{"compound": "thortveitite (Sc2Si2O7)", "space_group": "C2/m", "system": "+2% biaxial strain in the (001) plane, other dimensions held", "method": "DFT (PBE)", "calculated band gap [eV]": 4.20}
{"compound": "Pb2ZrSnO6", "space_group": "I4mm", "method": "SevenNet-0 (machine-learned potential)", "volume [Å³ per atom]": 14.6}
{"compound": "Pt3Pd4NiSi8", "space_group": "Pm, monoclinic", "system": "at 6 GPa", "method": "PET-OMAD-S (machine-learned potential)", "volume [Å³ per atom]": 13.9}
{"compound": "BiSbSeTe2", "space_group": "R3m, rhombohedral", "system": "(0001) biaxial strain, ε∥ = +3.6%, ε⊥ = 0", "method": "r2SCAN+D4", "remark": "doubtful: the gap is so narrow that the bands may be crossed or inverted", "calculated smallest direct gap [eV]": 0.123}
{"compound": "Bi2Te3", "system": "two-dimensional (2D) nanosheet, in-plane strain: +1.5%, biaxial", "method": "DFT (PBE)", "calculated smallest direct gap [eV]": 1.167}
{"compound": "hcp Fe", "space_group": "P63/mmc", "experiment": "Fe (Im-3m): volume 11.77 Å³/atom (300 K, diffraction)", "method": "MACE-MPA-0 (machine-learned potential)", "volume [Å³ per atom]": 10.1}
{"compound": "LiLaTiNbO6", "space_group": "F-43m, cubic", "method": "DFT (PBEsol)", "volume [Å³ per atom]": 12.0}
{"compound": "Li2C3", "space_group": "C2/m, monoclinic", "method": "DFT-LDA", "volume [Å³ per atom]": 9.1}
{"compound": "wurtzite InN", "space_group": "P63mc, hexagonal", "system": "biaxial ε∥ = -0.75%, (11-20) plane", "experiment": "InN (F-43m): highest zone-centre phonon 457 cm⁻¹ (film, Raman scattering)", "method": "GFN1-xTB (tight binding)", "remark": "without LO-TO splitting", "highest zone-center phonon [cm⁻¹]": 436}
{"compound": "ordered Cd0.5Zn0.5Te", "space_group": "P3m1, trigonal", "method": "HSE06@PBE", "calculated band gap [eV]": 1.48}
{"compound": "B3Al2Sb5", "space_group": "C2, monoclinic", "method": "MACE-MPA-0 (machine-learned potential)", "shear modulus (Hill average) [GPa]": 30.65, "Young's modulus (Hill average) [GPa]": 81.36, "Poisson's ratio (Hill average)": 0.327, "Vickers hardness (empirical estimate) [GPa]": 4.628, "longitudinal speed of sound in a polycrystal [km/s]": 4.813, "transverse speed of sound in a polycrystal [km/s]": 2.439}
{"compound": "In4P2AsSb", "space_group": "P-42m, tetragonal", "method": "DFT-LDA", "shear modulus (Hill average) [GPa]": 27.52, "Young's modulus (Hill average) [GPa]": 71.63, "elastic constant C11 [GPa]": 84.60, "elastic constant C12 [GPa]": 47.87, "elastic constant C13 [GPa]": 47.62, "elastic constant C33 [GPa]": 85.33}
{"compound": "Cu3TeS3Cl", "space_group": "R3m", "method": "PBE+D3(BJ)", "electron effective mass [electron masses]": 0.36}
{"compound": "FeAlO3", "space_group": "R32, rhombohedral", "system": "at 6 GPa", "method": "PET-OMat-S (machine-learned potential)", "remark": "without LO-TO splitting", "highest zone-center phonon [cm⁻¹]": 693}
{"compound": "AgCuSn", "space_group": "I4/mmm, tetragonal", "system": "+2% strain along the [110] axis, no transverse cell relaxation", "method": "r2SCAN meta-GGA", "density of states within about 0.2 eV of the Fermi level [states/eV per atom]": 0.313, "energy relative to the unstrained cell [meV/atom]": 2.496, "uniaxial stress, positive in tension [GPa]": 1.880}
{"compound": "VTaSi2", "space_group": "Pmmm", "method": "DFT (PBEsol)", "density of states within about 0.2 eV of the Fermi level [states/eV per atom]": 0.593, "mean Fermi velocity [10⁵ m/s]": 5.247}